First-principles data

TiSc5N4 (C2/m) by r2SCAN => bulk modulus 147 GPa
Ir6Th2B (Fm-3m) by r2SCAN => bulk modulus 236 GPa
PbCu2Tm2 (Cmmm) by r2SCAN => bulk modulus 78 GPa
Au6Tl4Se5 (P31m) by r2SCAN => bulk modulus 16 GPa
dizinc stannate (R-3) by r2SCAN => bulk modulus 102 GPa [expt.: Zn2SnO4 (inverse cubic spinel, Fd-3m): bulk modulus 150 GPa (300 K, high-pressure synchrotron powder XRD)]
LaSbS3 (P21/c) by r2SCAN => bulk modulus 31 GPa
Zr4MgO9 (C2/m) by r2SCAN => bulk modulus 171 GPa
Zr4MgN5 (I4/m) by r2SCAN => bulk modulus 243 GPa